First-principles data

At the r²SCAN level, Ca5P3H (P63/mcm, hexagonal) shows a V/N of 21 Å^3/atom. According to r²SCAN, Cd5OS4 (I-4m2, tetragonal) has a V/N of 23 Å^3/atom. According to r²SCAN, SnMgNd2O6 (P21/c, monoclinic) has a V/N of 13 Å^3/atom. At the r2SCAN+rVV10 level, MoSe2 (P-6m2, hexagonal) shows a V/N of 23 Å^3/atom. At the r²SCAN level, KZn2BO3Br2 (R32, rhombohedral) shows a V/N of 22 Å^3/atom. At the r2SCAN+rVV10 level, BiAsTe3 (P21/m, monoclinic) shows a V/N of 33 Å^3/atom. At the r²SCAN level, Ba2Cu(AsO4)2 (C2/m) shows a V/N of 17 Å^3/atom. At the r2SCAN+rVV10 level, CdCu2GeTe3S (Cm, monoclinic) shows a V/N of 26 Å^3/atom. At the r²SCAN level, CaSeO4 (Cmce, orthorhombic) shows a V/N of 14 Å^3/atom. At the r²SCAN level, MnY6Si2S14 (P3, trigonal) shows a V/N of 21 Å^3/atom. At the r2SCAN+rVV10 level, Sr2GeTe2S2 (P21/m, monoclinic) shows a V/N of 29 Å^3/atom. According to r²SCAN, La2Cu2O5 (P42/m) has a V/N of 14 Å^3/atom. As measured, La2Cu2O5 (Pbam) has a volume of 12.52 Å³/atom (296 K, diffraction). At the r²SCAN level, LaLi3As2 (P-3m1, trigonal) shows a V/N of 19 Å^3/atom. According to r2SCAN+rVV10, CsSnSe2S (P-1) has a V/N of 32 Å^3/atom. At the r²SCAN level, AgO (I41/a) shows a V/N of 13 Å^3/atom. As measured, it has a volume of 13.31 Å³/atom (diffraction). According to r2SCAN+rVV10, In2S (P31m, trigonal) has a V/N of 25 Å^3/atom.